Simulation summary

[HSE06] Sr2PbSnO6 (#14), external pressure of 8 GPa: lowest optical phonon frequency at Γ (imaginary shown as negative) = 88.46 cm⁻¹
[MACE-MPA-0 (machine-learned potential)] BaPO3 (#12): lowest optical phonon frequency at Γ (imaginary shown as negative) = -290.4 cm⁻¹
[PBEsol] Sr4SbTe2Cl (#139), ε_biax = +2.4% in the (100) plane: lowest optical phonon frequency at Γ (imaginary shown as negative) = -34.99 cm⁻¹
[LDA] Cd2ZnSeTe2 (#119): lowest optical phonon frequency at Γ (imaginary shown as negative) = 40.51 cm⁻¹
[r2SCAN] Na2FeO2 (P-3m1) (remark: not the ground state): lowest optical phonon frequency at Γ (imaginary shown as negative) = 71.21 cm⁻¹
[r2SCAN] ZnIn4P4S (R3m): lowest optical phonon frequency at Γ (imaginary shown as negative) = 38.94 cm⁻¹, orientation-averaged phonon thermal conductivity at 300 K = 9.549 W/(m K), κL (⊥ c, 300 K) = 9.491 W/(m K), lattice thermal conductivity (κxx + κyy + κzz)/3 at 300 K with one isotope per element = 9.635 W/(m K)
[r2SCAN] α-quartz GeO2 (#152), [1-100]–[11-20] shear strain: +4.5%: lowest optical phonon frequency at Γ (imaginary shown as negative) = 118.1 cm⁻¹, mean electronic dielectric constant ε∞ = 2.953, polarization-averaged long-wavelength refractive index = 1.718 [measured: unstrained GeO2 (P42/mnm): electronic permittivity = 4.1 (in the basal plane); unstrained GeO2 (crystalline, 4-coordinated Ge, P3121): refractive index = 1.708 (at 589 nm, mean over crystal directions if anisotropic)]
[PBEsol] ZrRhPt (#194): lowest optical phonon frequency at Γ (imaginary shown as negative) = 59.25 cm⁻¹, 300 K lattice-scattering resistivity in the basal plane = 40.83 μΩ cm, phonon-limited electrical resistivity ρc at 300 K = 35.77 μΩ cm, EPC constant λ = 0.493, electron mean free path λ (300 K) = 4.742 nm